## Sn3AsTe2 (P-1), selenium atom occupying a tellurium lattice site, 1 of 12 replaced
r2SCAN results
remark: doubtful: it includes the strain energy of another functional's geometry
ΔE_sub: -0.28 eV

## Y6In2CO (Fm-3m), B substituting for O, 1 in 4
r2SCAN results
ΔE_sub: 6.08 eV

## Nb3CoSb (P21/m)
r2SCAN results
average distance d_avg from Sb to the 9 nearest atoms: 2.923 angstrom

## Ag4Cu3 (I4mm), (100) slab, 5.6-Å-thick slab
LDA results
remark: doubtful: the cells may differ in a second way, such as a distortion that only some of them made, so their differences needn't come from the stated change
electronic density of states near the Fermi level (within about 0.2 eV): 0.295 states/eV per atom

## Cd4HgSeTe4 (Cm), vanadium atom occupying a cadmium lattice site (site 4 of 4), 1 of 12 replaced
r2SCAN results
remark: doubtful: the moment doesn't fit the electron count, so bands are partly filled on this k-mesh
total spin moment per cell: 2.778 μ_B
highest spin moment of any atom: 2.564 μ_B

## Co3B (I-42m)
PBEsol results
average volume per atom: 8.9 Å³/atom
experimental value: Co3B (Pnma): volume 9.54 Å³/atom (diffraction)

## Sr3CaRu2O9 (P21/c), barium atom occupying a strontium lattice site (site 3 of 3), 1 of 12 replaced
r2SCAN+D3(BJ) results
remark: not the ground state; doubtful: it includes the strain energy of another functional's geometry
ΔE_sub: 0.10 eV

## Fe2NiGa (F-43m), (110) slab, 8.0-Å-thick slab
HSE06 results
net magnetic moment μ: 1.58 μB per atom